First-principles data

Formula, Space group, System, measured, Method, Remark, Result
rhombohedral B2O6SiSr, "R-3, rhombohedral", at the lattice parameters of CaB2SiO6, -, optB86b-vdW, -, calculated smallest direct gap 5.747 eV
cubic Cs2KP, "Fm-3m, cubic", -, -, optPBE-vdW, -, calculated smallest direct gap 0.997 eV
orthorhombic MgSe6Zn5, "Pmm2, orthorhombic", -, -, N12, -, calculated smallest direct gap 1.599 eV
YAgS2, C2, -, -, HSE06, -, calculated smallest direct gap 3.324 eV
orthorhombic magnesium silicon nitride, "Pna2_1, orthorhombic", "biaxially strained by +2.25% in the (100) plane, cell otherwise fixed", "MgSiN2 (Pna21): smallest direct gap 6.35 eV (film, optical transmittance)", MS-PBEl, -, calculated smallest direct gap 4.439 eV
monoclinic GaI4In2Na, "P2/m, monoclinic", uniaxial strain ∥ [001]: -0.75%, -, TPSSh, -, calculated smallest direct gap 1.951 eV
wurtzite boron phosphide, -, uniaxial strain ∥ [0001]: -1.2%, "BP (F-43m): smallest direct gap 4.25 eV (film, photo- and electroreflectance)", HSE06, -, calculated smallest direct gap 3.593 eV
cubic AuInLiY, "F-43m, cubic", at the lattice parameters of LiYAuAl, -, HSEsol, -, calculated smallest direct gap 1.424 eV
rhombohedral Al5As3In2Sb4, "R3m, rhombohedral", 1 GPa, -, GW (G0W0@PBEsol), -, calculated smallest direct gap 1.135 eV
rhombohedral Cd4HgSe2Te3, "R3m, rhombohedral", at the lattice parameters of HgZn4Se2Te3, -, PBEsol, doubtful: the gap is so narrow that the bands may be crossed or inverted, calculated smallest direct gap 0.095 eV
akimotoite (magnesium metasilicate), "R-3, rhombohedral", uniaxial strain ∥ [1-100]: +0.75%, "unstrained MgSiO3 (enstatite, Pbca): band gap 8.8 eV (300 K, normal-incidence specular reflectance)", TASK, -, calculated smallest direct gap 8.827 eV
orthorhombic Ga2Se3 (digallium triselenide), "Imm2, orthorhombic", at the lattice parameters of Ga2S3, "unstrained Ga2Se3 (α, sphalerite, F-43m): smallest direct gap 2.1 eV", HSE06, -, calculated smallest direct gap 1.940 eV
Sc2YAlN4, P4mm, -, -, HLE17, -, calculated smallest direct gap 0.519 eV
tetragonal Ba2CrMgO6, "I4/mmm, tetragonal", at the lattice parameters of Sr2MgCrO6, -, PBEsol, -, calculated smallest direct gap 0.628 eV
orthorhombic Pb3SeTe2, "Immm, orthorhombic", "biaxially strained by +2% in the (001) plane, cell otherwise fixed", -, LC-ωPBE, -, calculated smallest direct gap 4.479 eV
monoclinic CaS2Se3Sr4, "Cm, monoclinic", -, -, HSE06, -, calculated smallest direct gap 3.556 eV
trigonal Ca2F2S, "P-3m1, trigonal", -, -, PBEsol, -, calculated smallest direct gap 3.604 eV
orthorhombic RbHS (rubidium hydrogen sulfide), "Cmcm, orthorhombic", "biaxially strained by +2% in the (001) plane, cell otherwise fixed", -, LDA, -, calculated smallest direct gap 2.832 eV
SiH3I, Pmn21, at 1.5 GPa, -, LDA, -, calculated smallest direct gap 1.998 eV
rock-salt magnesia, -, uniaxial strain ∥ [001]: +1%, unstrained MgO (Fm-3m): band gap 7.8 eV, LAK, -, calculated smallest direct gap 5.870 eV
tetragonal CaSiN2 (calcium silicon nitride), "I-42d, tetragonal", -, "CaSiN2 (Pbca): optical gap 4.5 eV (at an unstated temperature, by diffuse reflectance)", evGW0@r2SCAN, -, calculated smallest direct gap 6.314 eV
MgSnF6, R-3, -, -, HSE06, -, calculated smallest direct gap 7.775 eV
tetragonal LiNa2SbSe4, "I-4, tetragonal", -, -, CAM-B3LYP, -, calculated smallest direct gap 5.278 eV
tetragonal BiIn2Ni4SbTi4, "I-4, tetragonal", (001) plane strained biaxially by -1.5%, -, HSE06, -, "calculated smallest direct gap 0.557 eV; energy relative to the unstrained cell 6.374 meV/atom; mean in-plane stress, positive in tension -4.019 GPa"
monoclinic RhAs2 (rhodium diarsenide), "P2_1/c, monoclinic", -, "optical gap 1.15 eV (powder, 298 K, diffuse reflectance)", vdW-DF-cx, -, calculated smallest direct gap 0.462 eV
Rb2HfIBr5, I4mm, -, -, r2SCAN0, -, calculated smallest direct gap 4.729 eV
tetragonal GaAsO4 (gallium orthoarsenate), "I-4, tetragonal", -, -, PBEsol+U, -, calculated smallest direct gap 3.945 eV
tetragonal Cs3RbS2, "P-4m2, tetragonal", 1 GPa, -, PBE0-1/3, -, calculated smallest direct gap 4.226 eV
trigonal AlGaN3Sc, "P3m1, trigonal", "+1% uniaxial deformation along [1-100], cell otherwise fixed", -, LDA, -, calculated smallest direct gap 1.874 eV
tetragonal Al2B3N5, "I-4m2, tetragonal", 2 GPa, -, HSE06, -, calculated smallest direct gap 4.628 eV
trigonal Cd3S3SeZn, "P3m1, trigonal", -, -, HSE06, -, calculated smallest direct gap 1.801 eV
trigonal CdFr2I6Zn, "P-3m1, trigonal", -, -, HSE06, -, calculated smallest direct gap 3.026 eV